Simulation summary

We ran optPBE-vdW on trigonal TiNb₃C₂P₂ (space group P3m1) and found that its D(E) averaged from about 0.2 eV below to about 0.2 eV above EF is 0.295 states/eV per atom.
We ran DFT-HSE06 on hexagonal Sc₂InN (space group P6₃/mmc) and found that its D(E) averaged from about 0.2 eV below to about 0.2 eV above EF is 0.431 states/eV per atom.
We ran PET-OMAD-S (machine-learned potential) on Al2GaN3 (space group P-3m1) and found that its G_VRH is 177.5 GPa, its polycrystalline Young's modulus (Hill) is 435.5 GPa, its elastic tensor component C11 is 554.3 GPa, its elastic tensor component C12 is 139.7 GPa, its elastic tensor component C13 is 96.00 GPa and its elastic tensor component C33 is 617.5 GPa.
When cubic ordered Mg₀.₅Zn₀.₅RbF₃ (space group Fm-3m) is calculated with PET-MAD-S 1.6 (machine-learned potential), the longitudinal acoustic velocity (polycrystalline average) is 5.443 km/s, the polycrystalline shear wave velocity is 3.120 km/s and the Debye temperature (elastic) is 432.6 K.
We ran MACE-MPA-0 (machine-learned potential) on orthorhombic TiNi₅ (space group Cmmm) (under uniaxial strain of -2% in the [001] direction) and found that its E_strained − E_unstrained is 2.016 meV atom⁻¹ and its uniaxial normal stress (compression negative) is -2.771 GPa.
We ran r2SCAN+rVV10 on orthorhombic TaMo₂N (space group Cmmm) and found that its D(E) averaged from about 0.2 eV below to about 0.2 eV above EF is 0.566 states/eV per atom and its average Fermi velocity is 4.428 10⁵ m/s.
We ran PET-MAD-S 1.6 (machine-learned potential) on tetragonal ordered Hf₀.₅Ti₀.₅Au (space group P4mm) ((001) in-plane biaxial strain of -2.25%, no out-of-plane cell relaxation) and found that its lowest optical-branch frequency at the BZ center (negative for an imaginary mode) is 108.2 cm-1.
When tetragonal YbCo₂ (space group I4₁/amd) is calculated with DFT-HSE06, the magnetization M is 1.0 μ_B/atom.
When tetragonal RhNiCu₆ (space group P4/mmm) is calculated with DFT (LDA) (remark: doubtful: it includes the strain energy of another functional's geometry), the formation energy from the elements is 0.1 eV/atom.
We ran DFT-HSE06 on MoZr2Se3Te3 (space group Cm) (remark: not the ground state) and found that its calculated band-gap energy is 0.0 eV.
We ran r2SCAN+D3(BJ) on HfSn3SSe7 (space group P3m1) (+2.4% biaxial strain in the (0001) plane, other dimensions held) and found that its mean nearest-neighbor separation is 2.705 Å, its minimum distance from Hf to its nearest neighbors is 2.697 Å and its longest Hf–X distance (X = first-shell neighbor) is 2.698 Å.
We ran DFT-r2SCAN on orthorhombic CaZnAl (space group Imma) and found that its room-temperature resistivity is 16 μΩ·cm.
We ran WC on FeSi-type RuGe and found that its mean atomic volume is 14 A^3/atom.
When LiMgSc2Pt2 (space group P-1) is calculated with DFT-r2SCAN, the mean atomic volume is 18 A^3/atom.
When monoclinic Cu₂HgPbSSe₃ (space group Cm) is calculated with PET-MAD-S 1.6 (machine-learned potential), the mean atomic volume is 25 A^3/atom.
When tetragonal rutile tin dioxide is calculated with DFT-PBEsol, the mean atomic volume is 12 A^3/atom. In the lab, it shows a volume of 11.91 Å³/atom (diffraction).
We ran HSE03 on cubic Cd₄LaY (space group F-43m) and found that its calculated band-gap energy is 0.0 eV.
We ran PET-OMat-S (machine-learned potential) on rhombohedral FeAlH₆ (space group R-3) (remark: without LO-TO splitting) and found that its highest phonon wavenumber at q = 0 (without LO–TO splitting) is 1921 cm-1.
When tetragonal IrRh₂Pt (space group I4/mmm) is calculated with DFT-r2SCAN, the product of resistivity and electron mean free path in the ab plane is 4.198 10⁻¹⁶ Ω m² and the ρλ figure of merit for c-axis transport is 5.907 10⁻¹⁶ Ω m².
We ran MACE-MPA-0+D3(BJ) (machine-learned potential) on orthorhombic Ca₃GeO (space group Imma) and found that its lowest optical-branch frequency at the BZ center (negative for an imaginary mode) is -32.33 cm-1.
We ran CHGNet 0.3.0 (machine-learned potential) on orthorhombic dicalcium cuprate (space group Immm) (-2% (100) biaxial strain) (remark: without LO-TO splitting) and found that its highest phonon wavenumber at q = 0 (without LO–TO splitting) is 672 cm-1. In the lab, unstrained Ca2CuO3 (Immm) shows a highest zone-centre phonon of 670 cm⁻¹ (powder, FTIR transmission).
We ran PET-OMAD-S (machine-learned potential) on Hf3TiCN3 (space group Pmm2) (remark: without LO-TO splitting) and found that its highest phonon wavenumber at q = 0 (without LO–TO splitting) is 659 cm-1.
We ran r2SCAN+rVV10 on trigonal ordered TiS₀.₅Se₁.₅ (space group P-3m1) and found that its mass density is 4.720 g cm⁻³, its mean nearest-neighbor separation is 2.496 Å, its unit-cell parameter a is 7.001 Å, its length of lattice vector c is 6.045 Å and its Ti-site bond length averaged over the 6 nearest neighbours is 2.517 Å.
When monoclinic Ca₃In₆BiSb₂ (space group C2/m) is calculated with DFT-r2SCAN, the formation energy from the elements is -0.5 eV/atom.
We ran DFT-PBEsol on orthorhombic NbAu₅ (space group Cmmm) (under uniaxial strain of -1.6% in the [001] direction) and found that its mean atomic volume is 17 A^3/atom.
When Y2Zn (space group I4/mcm) is calculated with MACE-MPA-0 (machine-learned potential), the elastic tensor component C44 is 21.42 GPa and the polycrystalline Poisson's ratio ν (Hill average) is 0.343.
When tetragonal AlBN₂ (space group P-4m2) (under uniaxial strain of -1.5% in the [100] direction) is calculated with DFT-PBEsol, the calculated band-gap energy is 2.3 eV.
When orthorhombic alumina (space group Pnma) is calculated with DFT-r2SCAN, the εs is 6. Experiment gives Al2O3 (amorphous) a static permittivity of 9.8 (ac value).
When orthorhombic TaNbRu₃ (space group Cmcm) is calculated with PET-OMat-S (machine-learned potential), the compression modulus is 221 GPa.
We ran DFT-PBEsol on orthorhombic TaNbMn (space group Ima2) and found that its longitudinal acoustic velocity (polycrystalline average) is 4.699 km/s, its polycrystalline shear wave velocity is 1.692 km/s and its Debye temperature (elastic) is 229.4 K.
When orthorhombic SrLuCo₄Ge₄ (space group Cmmm) is calculated with DFT-PBEsol, the mean atomic volume is 16 A^3/atom.
When monoclinic SnPt₂S₂Se₄ (space group C2/m) is calculated with r2SCAN+D3(BJ), the Sn-site bond length averaged over the 6 nearest neighbours is 2.617 Å.